As measured, TiO2 (P42/mnm) has a highest zone-centre phonon of 828 cm⁻¹ (300 K, polarised Raman). According to HSE, brookite (TiO2) (remark: without LO-TO splitting) has a top optical phonon of 881 cm-1. According to HSE06+D3(BJ), AsF3 (Pna2_1, no. 33) (3 GPa) (remark: without LO-TO splitting) has a top optical phonon of 723 cm-1. According to GGA-PBEsol, Li2CdCl2Br2 (Cmmm, no. 65) has an elastic Debye temperature of 203.3 K. According to MEAM (force field), MoPd4 (R-3m, no. 166) (-1.5% (0001) biaxial strain) has an energy relative to the unstrained cell of 6.348 meV/atom and a mean in-plane stress, positive in tension of -4.769 GPa. According to GGA-PBEsol, Al4AsP3 (P3m1) has a hole mass (harmonic mean over directions) of 0.363 m_e, a shear modulus (Hill average) of 42.44 GPa, a Young's modulus (Hill average) of 108.8 GPa, an elastic constant C11 of 146.0 GPa and an elastic constant C12 of 58.32 GPa. Experiment gives GeTe2 (cubic) an optical gap of 0.7 eV (film, annealed at 200 °C, crystallised, some Te-Te bonds, Tauc plot). According to HSE, GeTe2 (Fdd2) (-3% biaxial strain in the (001) plane) has a calculated band gap of 1.2 eV. Experiment gives InAs (wurtzite, P63mc) a band gap of 0.44 eV (nanostructure, 300 K, polarized photocurrent spectroscopy). According to r²SCAN, wurtzite InAs (P63mc) (-1% uniaxial strain along [11-20]) (remark: doubtful: the gap is so narrow that the bands may be crossed or inverted) has a calculated smallest direct gap of 0.108 eV. When H2 (P63/mmc) is measured, the highest zone-centre phonon is 4150 cm⁻¹ (coherent Raman spectroscopy of the Q1(0) vibron). According to PBEsol+D3, H (Pa-3, no. 205) (remark: without LO-TO splitting) has a top optical phonon of 4087 cm-1. According to HSE, ScCuSi (P6_3/mmc, no. 194) (+1.6% (0001) biaxial strain) (remark: without LO-TO splitting) has a top optical phonon of 328 cm-1. At the HSE level, Cd2MgSSe2 (P3m1, no. 156) shows a lattice constant a of 7.344 Å, a lattice constant b of 4.241 Å, a lattice constant c of 10.35 Å, a density of 4.523 g/cm³, a mean distance to the nearest neighbour of 2.553 Å and a mean distance from Mg to its nearest neighbour of 2.446 Å. At the r²SCAN level, InGa3Al3N7 (R3m, no. 160) shows an energy of formation of -0.9 eV/atom. At the HISS level, V5RhZn2 (P-4m2, no. 115) shows a density of states within about 0.2 eV of the Fermi level of 0.554 states/eV per atom. According to HSE, BaSrCdCl6 (Imm2, no. 44) has a calculated band gap of 4.2 eV. According to HSE, Na2SO4 (I-42m) has a calculated smallest direct gap of 6.870 eV. According to HSE, Sr4BiTe2Br (I4/mmm, no. 139) (remark: without LO-TO splitting) has a top optical phonon of 125 cm-1. When TeO2 (P212121) is measured, the volume is 15.23 Å³/atom (diffraction). According to AM05, γ-TeO2 has a volume of 16 Å³/atom. At the GGA-PBEsol level, MgZnO2 (I4_1/amd, no. 141) (remark: doubtful: two programs disagree under PBEsol) shows a lattice thermal conductivity along the c axis at 300 K of 13.18 W/(m K). At the GGA-PBEsol level, Rb2K2BeAs2 (R-3m) (remark: doubtful) shows a static permittivity of 9. According to r²SCAN, TiSi2C3 (P3m1) (at 20 GPa) has a volume of 10 Å³/atom. According to r²SCAN, Cs2CaMgF6 (Fm-3m, no. 225) (remark: without LO-TO splitting) has a top optical phonon of 425 cm-1. At the GGA-PBEsol level, Mg2GaPN4 (Pmn2_1, no. 31) (-1.6% (001) biaxial strain) (remark: without LO-TO splitting) shows a top optical phonon of 933 cm-1. At the HSE level, Co2C (Pnnm, no. 58) (uniaxially strained by +1.2% along [100]) shows a calculated band gap of 0.0 eV. According to LDA, Nb3Mo (Immm) has a density of states within about 0.2 eV of the Fermi level of 0.974 states/eV per atom and a mean Fermi velocity of 4.746 10⁵ m/s. According to GGA-PBEsol, K4H2ClBr (P2/m, no. 10) (-1.5% (001) biaxial strain) has a lowest optical phonon at the zone centre (negative if imaginary) of 56.46 cm⁻¹. According to GGA-PBEsol, SnSi5C6 (Pmm2, no. 25) has an energy of formation of -0.1 eV/atom. At the rev-vdW-DF2 level, 2H-TaS2 (P63/mmc) (+1.5% uniaxial strain along [1-100]) shows a calculated band gap of 0.0 eV. According to HSE, Mg2CdHg4S7 (R3m) has a volume of 25 Å³/atom. At the GGA-PBEsol level, SrMg2Bi2 (I4/mmm, no. 139) (+2% (001) biaxial strain) shows a lowest optical phonon at the zone centre (negative if imaginary) of 49.06 cm⁻¹. According to r²SCAN, Ag4ZnCuAl2 (Cmmm, no. 65) has a volume of 15 Å³/atom. When unstrained Ag (Fm-3m) is measured, the electron–phonon coupling constant is 0.1 (point-contact (transport-like) lambda, free-electron model, point-contact spectroscopy). At the r²SCAN level, Ag (+0.75% (110) biaxial strain) shows an electron-phonon coupling constant λ of 0.146 and an electrons' mean free path at 300 K of 47.78 nm. At the HSE level, Cs2CoClF5 (I4mm, no. 107) (remark: doubtful) shows an energy of formation of -2.2 eV/atom. According to GGA-PBEsol, B3N2P (C222, no. 21) (1.5 GPa) has a lowest optical phonon at the zone centre (negative if imaginary) of 360.3 cm⁻¹, a mean lattice thermal conductivity at 300 K of 108.5 W/(m K) and a mean lattice thermal conductivity at 300 K with a single isotope of each element of 115.7 W/(m K).